Simulation summary

When the (10-10) surface of HfMoAs [P-62m] (12.2 Å film) is calculated with PET-OMat-S (machine-learned potential), the surface energy per unit area is 1.84 J m⁻².
We ran MACE-MPA-0 (machine-learned potential) on a (001)-oriented BiScO3 surface [P2_1/c] (film thickness 7.5 Å) and found that its surface energy per unit area is 0.37 J m⁻².
We ran DFT (r2SCAN) on ilmenite NiTiO3 [R-3] (remark: not the ground state) and found that its average volume per atom is 10.0 Å3/atom. Measurements on it find a volume of 10.08 Å³/atom (diffraction).
We ran BEEF-vdW on Sc10Sb3As5Se2 [Pm] (remark: doubtful: it includes the strain energy of another functional's geometry) and found that its Sc5Sb4Se–Sc5As4Se mixing energy (I4/m endmembers as reference) is 24.09 meV/atom.